Simulation summary

We ran GGA-PBE on orthorhombic O6Sr2TiZr in Amm2 (Amm2 starting geometry) and found that its lattice constant a is 8.008 Å, its lattice parameter b is 5.796 Å, its cell length c is 5.881 Å, its ρ_calc is 4.993 g/cc, its average nearest-neighbour interatomic distance is 2.071 Å and its closest interatomic contact involving titanium is 1.845 Å.

When YAl2 in Fd-3m is calculated with WC, the near-Fermi-level density of states (DOS, window half-width ≈ 0.2 eV) is 0.642 states/eV per atom.

When monoclinic Cd6Mg2S3Se5 in Cm is calculated with MACE-MPA-0 (machine-learned potential) (remark: without LO-TO splitting), the highest Γ-point phonon frequency is 330 cm⁻¹.

We ran rVV10 on B2NP in P-6m2 and found that its mean atomic volume is 12.7 Å3/atom.

When tetragonal AlGaSb2 in P-4m2 is calculated with optB88-vdW, the C13 is 32.51 GPa, the C33 is 73.80 GPa, the C44 is 36.45 GPa, the Poisson's ratio from the Hill-averaged bulk and shear moduli is 0.240, the H_V (empirical estimate) is 4.406 GPa and the longitudinal sound speed in the polycrystalline material is 4.278 km/s. Measurements on Al0.5Ga0.5Sb (alloy, F-43m) find a Knoop hardness of 335 kgf/mm² (polycrystal).

When GaAl2BSb4 in Pm is calculated with MACE-MPA-0+D3(BJ) (machine-learned potential), the Debye temperature derived from elastic moduli is 262.6 K.

When a sheet of As4Se3S3 (+2% uniaxial strain along a shortest lattice vector) is calculated with r²SCAN (remark: doubtful), the electron affinity χ is 3.61 eV.

When orthorhombic Ge3Mo2Nb2Si5 in Amm2 is calculated with MACE-MPA-0 (machine-learned potential), the E_form is -0.36 eV/atom.

When tetragonal KLiTe in P4/nmm (+3% (001) biaxial strain) is calculated with GW (G0W0 from PBE), the computed direct gap E_g,dir is 3.874 eV.

We ran PBE+D3 on tetragonal InKSe2 in I-42d and found that its E_form is -0.96 eV/atom.

We ran GGA-PBEsol on collapsed tetragonal As2CaFe2 (-1.6% (110) biaxial strain) (remark: without LO-TO splitting) and found that its highest Γ-point phonon frequency is 348 cm⁻¹.

When monoclinic P2PtSe6Sn in C2 is calculated with HSE06@PBE, the computed direct gap E_g,dir is 1.312 eV.

We ran PET-OMAD-S (machine-learned potential) on orthorhombic O9Sn2Sr3Zr in Cmmm (ε_biax = +2% in the (010) plane, all other strains zero) and found that its elastic strain energy is 11.77 meV per atom and its average in-plane normal stress (+ tensile, − compressive) is 6.578 GPa.

When Sc2GaAlO6 in R3 is calculated with HSE, the computed VBM–CBM gap is 6.38 eV.

We ran GGA-PBE on AgP2 in P21/c (+4.5% shear strain between [001] and [010]) and found that its elastic strain energy is 5.803 meV per atom and its shear component of the stress tensor is 2.118 GPa.

When cubic Mg4O7Te in F-43m (ε_biax = -3.6% in the (001) plane, all other strains zero) is calculated with GGA-PBEsol, the average nearest-neighbour interatomic distance is 1.873 Å, the d_min(Te–first shell) is 1.935 Å and the maximum distance from Te to its first-shell neighbors is 1.937 Å.

When Rb3InO2 in R-3c is calculated with HSE03, the computed direct gap E_g,dir is 0.576 eV.

When monoclinic Ba4InNbO8 in C2/m is calculated with MACE-MPA-0 (machine-learned potential), the mean atomic volume is 17.3 Å3/atom.

When Al2B3N2P3 in Cm (+3% uniaxial strain along [010]) is calculated with vdW-DF-cx, the near-Fermi-level density of states (DOS, window half-width ≈ 0.2 eV) is 0.115 states/eV per atom.

We ran PET-OMat-S (machine-learned potential) on Ga4NPAs2 in P-42m and found that its E_form is -0.23 eV/atom.

When an isolated sheet of Bi2SeTe2 (both in-plane lattice constants changed by +1.6%) is calculated with SCAN, the electron band mass is 0.09 mₑ.

When tetragonal Cu2Se4SnZn in I-42m (under uniaxial strain of -0.8% in the [100] direction) is calculated with r²SCAN, the mean atomic volume is 23.1 Å3/atom. Measurements on unstrained Cu2Se4SnZn (I-42m) find a volume of 22.93 Å³/atom (diffraction).

When trigonal AlN3Sc2 in P-3m1 (+1.6% strain along [0001], no Poisson relaxation) is calculated with GGA-PBEsol, the computed VBM–CBM gap is 0.35 eV.

We ran GGA-PBEsol on orthorhombic GeNi2Si in Pmc21 and found that its maximum distance from Ge to its first-shell neighbors is 2.416 Å.

When TaSbO5 in Pm (+3.6% uniaxial strain along [010]) is calculated with MACE-MPA-0 (machine-learned potential) (remark: doubtful), the elastic strain energy is 30.34 meV per atom and the tension-positive uniaxial stress is 17.79 GPa.

We ran SevenNet-l3i5 (machine-learned potential) on trigonal Mo2S5Se3V2 in P3m1 (remark: doubtful: it includes the strain energy of another functional's geometry) and found that its E_form is -0.79 eV/atom.

When cubic Na2O in Pn-3m is calculated with PBEsol0, the computed direct gap E_g,dir is 2.512 eV.

When monoclinic InSb3SeTe5 in Cm is calculated with PBE+D3(BJ), the average In-site bond length (5 nearest neighbors) is 3.151 Å.

We ran GGA-PBEsol on orthorhombic BaHf2O6Sr in Cmmm and found that its mean atomic volume is 14.1 Å3/atom.

When spinel MgIn2O4 in Fd-3m is calculated with vdW-DF-cx, the mean atomic volume is 13.3 Å3/atom.

We ran GLLB-SC on hexagonal TeZn in P63mc and found that its computed VBM–CBM gap is 2.15 eV. Experimentally, TeZn (F-43m) has a band gap of 2.26 eV.

When CuPbF6 in P-1 (+0.75% shear strain between [001] and [100]) is calculated with HSEsol, the net magnetization is 0.12 μB per atom.